Calculated properties

PET-OMat-S (machine-learned potential) run on cristobalite-like boron phosphate, -1% biaxial strain in the (001) plane finished: mean atomic volume = 10.8 Å3/atom; vs lab value: unstrained BPO4 (I-4): volume = 10.38 Å³/atom (diffraction)
MEAM (force field) run on Co3Pd2 in No. 166 finished: mean atomic volume = 12.7 Å3/atom
DFT-PBE run on TbMn2GaAl2 in Cmcm finished: mean atomic volume = 17.3 Å3/atom
DFT (LDA) run on Zn2Ca in No. 74, at 3 GPa finished: mean atomic volume = 18.2 Å3/atom
GFN1-xTB (tight binding) run on Si2C3 in No. 119, -1.2% uniaxial strain along [001] finished: mean atomic volume = 10.0 Å3/atom
Stillinger-Weber (force field) run on 4H-zinc sulfide, +1.6% biaxial strain in the (0001) plane finished: mean atomic volume = 20.0 Å3/atom; vs lab value: unstrained ZnS (4-layer polytype, P63mc): volume = 19.81 Å³/atom (diffraction)
DFT (LDA) run on Na2ZnSnO4 in C2/m finished: mean atomic volume = 10.9 Å3/atom
DFT-PBEsol run on CoPd in Pm-3m finished: mean atomic volume = 12.9 Å3/atom
DFT-PBEsol run on body-centered cubic tin finished: mean atomic volume = 26.3 Å3/atom; vs lab value: Sn (I41/amd): volume = 27.06 Å³/atom (298 K, diffraction)
PET-OMat-S (machine-learned potential) run on W2VCN2 in No. 38 finished: mean atomic volume = 9.9 Å3/atom
PET-OMat-S (machine-learned potential) run on VLuNaO4 in No. 107 finished: mean atomic volume = 11.9 Å3/atom
MACE-MPA-0+D3(BJ) (machine-learned potential) run on Zn6S3SeTe2 in P3m1, -1.6% biaxial strain in the (0001) plane finished: mean atomic volume = 22.4 Å3/atom